{"compound": "wurtzite aluminum arsenide", "system": "uniaxial strain ε = -1.2% along [0001]", "method": "GFN1-xTB (tight binding)", "volume per atom [Å³/atom]": 21.6, "expt.": "unstrained AlAs (F-43m): volume 22.67 Å³/atom (diffraction)"}
{"compound": "Zr3Ag", "space_group": "Pm-3n", "method": "DFT-PBEsol", "volume per atom [Å³/atom]": 20.6, "expt.": "Zr3Ag (P4/mmm): volume 20.78 Å³/atom (diffraction)"}
{"compound": "GeSi5C2", "space_group": "#38", "method": "MACE-MPA-0 (machine-learned potential)", "remark": "doubtful: it relaxed to a cell whose proportions differ from the given one's by over 8%", "volume per atom [Å³/atom]": 14.8}
{"compound": "HfZr2Pt3Ni3Zn3", "space_group": "#44", "method": "r²SCAN+rVV10", "volume per atom [Å³/atom]": 15.1}
{"compound": "strontium stannate", "space_group": "#63", "system": "uniaxial strain ε = +0.8% along [100]", "method": "CHGNet 0.3.0+D3(BJ) (machine-learned potential)", "volume per atom [Å³/atom]": 13.5, "expt.": "unstrained SrSnO3 (Pnma): volume 13.13 Å³/atom (diffraction)"}
{"compound": "HfZrTiN2", "space_group": "#160", "method": "HSEsol", "volume per atom [Å³/atom]": 12.8}
{"compound": "Mg3Mn2HgS6", "space_group": "P3m1", "method": "DFT-r2SCAN", "remark": "not the ground state", "volume per atom [Å³/atom]": 23.1}
{"compound": "LaZnGa", "space_group": "Ima2", "method": "DFT-r2SCAN", "volume per atom [Å³/atom]": 22.5}
{"compound": "Zn2Ge2P3Sb", "space_group": "#5", "system": "uniaxial strain ε = -2.4% along [010]", "method": "DFT-PBEsol", "volume per atom [Å³/atom]": 21.4}
{"compound": "CsAuClF2", "space_group": "C2/m", "method": "PBEsol+D3(BJ)", "volume per atom [Å³/atom]": 24.9}
{"compound": "PbMg3TeSSe2", "space_group": "#8", "method": "DFT-r2SCAN", "volume per atom [Å³/atom]": 29.1}
{"compound": "KSeO2Br", "space_group": "#11", "method": "DFT (LDA)", "volume per atom [Å³/atom]": 21.7}